First-principles data

MACE-MPA-0+D3(BJ) (machine-learned potential) run on InGaAl₂Sb₄ (No. 111) finished: bulk modulus = 54 GPa
WC run on Pd (Fm-3m) finished: bulk modulus = 202 GPa; vs lab value: bulk modulus = 180.8 GPa (fcc)
PBE run on lithium bismuthate (No. 167) finished: bulk modulus = 106 GPa
SevenNet-l3i5 (machine-learned potential) run on Pb₂SSe (No. 12) finished: bulk modulus = 49 GPa
PBE run on L12 Pd3Pt (Pm-3m) finished: bulk modulus = 190 GPa
EAM (force field) run on fcc gold finished: bulk modulus = 146 GPa; vs lab value: bulk modulus = 173.5 GPa (single crystal, from literature single-crystal elastic constants)
r²SCAN+rVV10 run on PbCdI4 (R-3m) finished: bulk modulus = 16 GPa
PBE run on CsH (Pm-3m) finished: bulk modulus = 14 GPa; vs lab value: bulk modulus = 14.2 GPa (8-coordinate, high-pressure phase)
PBE run on technetium mononitride (No. 221) finished: bulk modulus = 327 GPa
PBE run on B2 YAu (No. 221) finished: bulk modulus = 85 GPa
MACE-MPA-0 (machine-learned potential) run on K2Ca2AsBi (P4mm), on the lattice of K2Ca2AsSb finished: bulk modulus = 27 GPa
Stillinger-Weber (force field) run on HgZn2SeTe2 (P3m1) finished: bulk modulus = 53 GPa
PBEsol run on AlTaC2 (P63mc) finished: bulk modulus = 165 GPa
PET-OMat-S (machine-learned potential) run on hcp cobalt metal finished: bulk modulus = 151 GPa; vs lab value: bulk modulus = 186 GPa (hcp)
PET-OMat-S (machine-learned potential) run on Co₄NiSi₁₀ (No. 139) finished: bulk modulus = 166 GPa
PBEsol run on nickel (No. 225) (remark: doubtful) finished: bulk modulus = 231 GPa; vs lab value: bulk modulus = 190 GPa (polycrystal, 300 K)
PET-MAD-S 1.6 (machine-learned potential) run on InGa₃Al₂Sb₆ (No. 8) finished: bulk modulus = 48 GPa
MACE-MPA-0 (machine-learned potential) run on CaTaO3 (Pm-3m), on the lattice of SrTaO3 finished: bulk modulus = 163 GPa
MACE-MPA-0 (machine-learned potential) run on FeNiO₂ (No. 123) finished: bulk modulus = 198 GPa
PET-OMat-S (machine-learned potential) run on Co₄OsN₄ (No. 215) finished: bulk modulus = 246 GPa
PBEsol run on InGaAl₂O₆ (No. 8) finished: bulk modulus = 142 GPa
MACE-MPA-0 (machine-learned potential) run on MnCrGa₂ (No. 225) finished: bulk modulus = 92 GPa
PBE run on MgCd₂HgTe₄ (No. 38) finished: bulk modulus = 35 GPa
r²SCAN+rVV10 run on InGaP₂ (No. 156) finished: bulk modulus = 77 GPa